Volume: theory against experiment

3R alpha-In2Se3: calculated: r2SCAN+rVV10 29.67 Å³/atom | lab: 27.25 Å³/atom (diffraction)
NaBa3Eu3Si6O20 (Ama2): calculated: DFT-r2SCAN 14.93 Å³/atom | lab: 14.87 Å³/atom (293 K, diffraction)
AgInP2Se6 (P-31c): calculated: r2SCAN+D3(BJ) 24.42 Å³/atom; HSE06+D3 25.04 Å³/atom; rVV10 25.24 Å³/atom; DFT-r2SCAN 25.83 Å³/atom; DFT-PBE 28.31 Å³/atom | lab: 24.26 Å³/atom (diffraction)
CaCrF6 (R-3): calculated: r2SCAN+rVV10 13.34 Å³/atom; DFT-r2SCAN 14.3 Å³/atom; DFT-HSE06 16.01 Å³/atom; DFT (LDA) 12.17 Å³/atom; DFT-PBEsol 15.19 Å³/atom | lab: 14.54 Å³/atom (diffraction)
HoGa2 (P6/mmm): calculated: DFT-r2SCAN 20.37 Å³/atom; DFT-HSE06 20.65 Å³/atom | lab: 20.51 Å³/atom (diffraction)
HoRh3B (Pm-3m): calculated: DFT-r2SCAN 14.39 Å³/atom; DFT-PBE 14.7 Å³/atom | lab: 14.40 Å³/atom (diffraction)
ZrGa (I41/amd): calculated: DFT-r2SCAN 19.2 Å³/atom; revTPSS 18.85 Å³/atom; DFT-PBE 19.43 Å³/atom | lab: 19.20 Å³/atom (diffraction)
CaFeO2Cl (C2/m): calculated: DFT-r2SCAN 16.16 Å³/atom; CHGNet 0.3.0 (machine-learned potential) 16.91 Å³/atom; r2SCAN+U 16.27 Å³/atom; DFT-PBE 16.52 Å³/atom; DFT-PBEsol 15.6 Å³/atom | lab: 16.21 Å³/atom (diffraction)
HoAuPb (F-43m): calculated: DFT-r2SCAN 25.7 Å³/atom; DFT-PBEsol 26.03 Å³/atom; PET-OMat-S (machine-learned potential) 26.44 Å³/atom; vdW-DF3-opt2 25.69 Å³/atom | lab: 25.27 Å³/atom (diffraction)
C6H6ClN3 (P21/c): calculated: r2SCAN+rVV10 10.49 Å³/atom | lab: 11.21 Å³/atom (298 K, diffraction)
Hg3S2F2 (I213): calculated: DFT-r2SCAN 19.57 Å³/atom; HSE06+D3 18.96 Å³/atom; r2SCAN+rVV10 18.91 Å³/atom; DFT-PBE 21.17 Å³/atom | lab: 19.26 Å³/atom (diffraction)
C11H7N5 (Cc): calculated: r2SCAN+rVV10 9.98 Å³/atom | lab: 10.52 Å³/atom (180 K, diffraction)
Li2S (Fm-3m): calculated: DFT (LDA) 14.37 Å³/atom; PET-OMat-S (machine-learned potential) 15.41 Å³/atom; HSE06+D3 14.07 Å³/atom; PBE+D3(BJ) 14.39 Å³/atom; PBEsol+D3(BJ) 14.62 Å³/atom | lab: 15.62 Å³/atom (diffraction)
Cs2Pt3US6 (Fmmm): calculated: r2SCAN+rVV10 25.96 Å³/atom | lab: 25.85 Å³/atom (101 K, diffraction)
hexagonal close-packed Lu: calculated: PBE+SOC 28.98 Å³/atom; DFT-r2SCAN 28.99 Å³/atom; MS2 28.02 Å³/atom; PBE0 30.45 Å³/atom; DFT-HSE06 30.55 Å³/atom | lab: 29.69 Å³/atom (diffraction); 29.50 Å³/atom (diffraction)
C4H12N4O7Zn (P-1): calculated: r2SCAN+rVV10 8.36 Å³/atom | lab: 8.97 Å³/atom (296 K, diffraction)